formula	symmetry	measured	method	volume per atom [Å³ per atom]
Nb3Se8Br4	Ccce	-	r2SCAN+rVV10	26.7
barium copper silicide (Ba2Cu5Si2)	Cmcm	-	DFT-r2SCAN	21.7
SrCaZr10Bi2N5	Imm2	-	DFT-r2SCAN	19.6
CdSO4	Cmcm	CdSO4 (Pmn21): volume = 12.12 Å³/atom (diffraction)	DFT-HSE06	13.4